{"formula": "AlGaAs2", "sg": "P4/mmm", "case": "(110) surface, 13.4 Å film", "xc": "PBE+D3(BJ)", "work function [eV]": 4.7}
{"formula": "HfTiNbN3", "sg": "Imm2", "case": "(010) surface, 8.7 Å film", "xc": "DFT-PBEsol", "work function [eV]": 2.7}
{"formula": "LiAuO", "sg": "I4/mmm, no. 139", "case": "(100) face, 4.6 Å slab", "xc": "HSE06+D3(BJ)-ATM", "work function [eV]": 5.3}
{"formula": "rutile MoO2", "sg": "P42/mnm", "case": "(100) surface, 4.6 Å film", "xc": "DFT-PBE", "work function [eV]": 4.2, "experimental value": "MoO2 (P21/c): work function = 5.9 eV (photoemission spectroscopy)"}
{"formula": "Mo3Se4", "sg": "R-3m, no. 166", "case": "nanosheet, number of layers: 1", "xc": "PBE+D3(BJ)", "work function [eV]": 4.7}
{"formula": "Fe3Ge", "sg": "Pm-3m, no. 221", "case": "(111) face, 6.2 Å slab", "xc": "DFT-PBEsol", "work function [eV]": 4.8}
{"formula": "InSbTe3", "case": "Bi_{Te} center (next to 3 In and 3 Sb) in a sheet, 1-in-12 replacement", "xc": "DFT-PBE", "work function [eV]": 5.0}
{"formula": "AuCuBi", "sg": "P4/nmm, no. 129", "case": "(100) face, 8.4 Å slab", "xc": "DFT-PBE", "work function [eV]": 4.5}
{"formula": "LiAg2Ga", "sg": "Fm-3m, no. 225", "case": "(110) face, 4.5 Å slab", "xc": "DFT-PBE", "work function [eV]": 3.8}
{"formula": "IrPtGe2", "sg": "Pmn21, no. 31", "case": "(100) face, 3.7 Å slab", "xc": "rev-vdW-DF2", "work function [eV]": 4.9}
{"formula": "B2 NiAl", "case": "(110) face, 6.1 Å slab", "xc": "DFT-PBEsol", "work function [eV]": 4.8, "experimental value": "work function = 4.81 eV (CsCl structure (B2), (110) face, photoemission low-energy cutoff)"}
{"formula": "Ge2PBr", "case": "C_{P} center in a sheet, biaxially strained in plane by +2%, doped at 1 in 8", "xc": "DFT-PBE", "work function [eV]": 5.6}
{"formula": "NiGaS2Br2", "sg": "Pmm2, no. 25", "case": "nanosheet, 2-layer", "xc": "rVV10", "remark": "doubtful", "work function [eV]": 5.8}
{"formula": "Ta2W2Mo", "sg": "Fmm2, no. 42", "case": "(010) face, 6.8 Å slab", "xc": "DFT-PBEsol", "work function [eV]": 4.9}
{"formula": "InGa3C3", "sg": "P-6m2, no. 187", "case": "(11-20) face, 6.9 Å slab", "xc": "DFT-PBEsol", "work function [eV]": 4.5}
{"formula": "Co2HfSi2", "sg": "I4/mmm, no. 139", "case": "(100) face, 7.4 Å slab", "xc": "DFT-PBE", "work function [eV]": 4.3}